Computed values

Heusler Ni2MnSn (Fm-3m) | PBE | volume: 13.9 Å³ per atom [observed: volume 13.91 Å³/atom (diffraction)]
Hg₂Zn₃Te₃Se₂ (Cm) | PET-OMat-S (machine-learned potential) | volume: 30.0 Å³ per atom
CoAu (P4/mmm) | PBE | volume: 14.6 Å³ per atom
NbS₂Br₂ (C2/m) | PET-OMAD-S+D3(BJ) (machine-learned potential) | volume: 22.0 Å³ per atom
β-Ge₃N₄ | PET-OMAD-S+D3(BJ) (machine-learned potential) | volume: 12.2 Å³ per atom
MnP-type PdGe | PBEsol | volume: 15.8 Å³ per atom [observed: volume 15.75 Å³/atom (diffraction)]
MnPdSi (P-62m) | LDA | volume: 13.2 Å³ per atom
Li₄SO (P4/mmm) | MS2 | volume: 11.6 Å³ per atom
Zn₃CdTe₄ (P-43m) | Stillinger-Weber (force field) | volume: 29.7 Å³ per atom
Nb₂CN (Amm2) | r2SCAN | volume: 11.2 Å³ per atom
Mg₂SnO₄ (Pbam) | PBEsol | volume: 11.2 Å³ per atom
BaCaHf₂O₆ (I-42m) | MACE-MPA-0 (machine-learned potential) | volume: 14.0 Å³ per atom
SrCeO₃ (P3m1) | SevenNet-0 (machine-learned potential) | volume: 15.7 Å³ per atom
Cs4Hg2TeS3 (Pm) | PBEsol | volume: 38.7 Å³ per atom
MgGeTi₂O₆ (R3) | PBEsol | volume: 10.9 Å³ per atom
In₄Ga₂TeSe₅ (Cm) | PBE+D3(BJ) | volume: 28.4 Å³ per atom
PbSn (Pmma) | PBEsol | volume: 38.0 Å³ per atom
GeBiSbTe₄ (P2) | r2SCAN | volume: 34.0 Å³ per atom
Si (Cmcm) | PET-MAD-S 1.6 (machine-learned potential) | volume: 20.2 Å³ per atom [observed: Si (Fd-3m): volume 20.02 Å³/atom (diffraction)]
Zn₂Al₃ (Immm) | PET-MAD-S 1.6 (machine-learned potential) | volume: 15.6 Å³ per atom
HgB₂CSi (Pmn2₁) | PBEsol | volume: 13.5 Å³ per atom
YCuAs2 (P4/nmm) | PBEsol | volume: 18.1 Å³ per atom [observed: volume 18.67 Å³/atom (293 K, diffraction)]
Hf₃ZrTe₅Se₃ (Cm) | PBE+D3(BJ) | volume: 27.3 Å³ per atom
AlInN₂ (P4/mmm) | PET-OMat-S (machine-learned potential) | volume: 11.0 Å³ per atom
Si4Sn3Ge (Pm-3m) | r2SCAN | volume: 21.1 Å³ per atom
Li₂Sb₂Se₃S (P1) | PET-OMat-S (machine-learned potential) | volume: 24.1 Å³ per atom
Sr₂ZrSnO₆ (C2/m) | MACE-MPA-0+D3(BJ) (machine-learned potential) | volume: 13.8 Å³ per atom
HfTiNbN₃ (Imm2) | PBEsol | volume: 10.5 Å³ per atom
Li₄ZnCd₃P₄ (P-43m) | PET-OMAD-S+D3(BJ) (machine-learned potential) | volume: 16.8 Å³ per atom
Ga₂Al₂SiO₈ (C2/m) | MACE-MPA-0 (machine-learned potential) | volume: 10.2 Å³ per atom
Y₂Sc₂HfZrO₁₀ (Cm) | PBE | volume: 14.7 Å³ per atom
Hf2SnS3Se3 (Cm) | PBE+D3(BJ) | volume: 23.5 Å³ per atom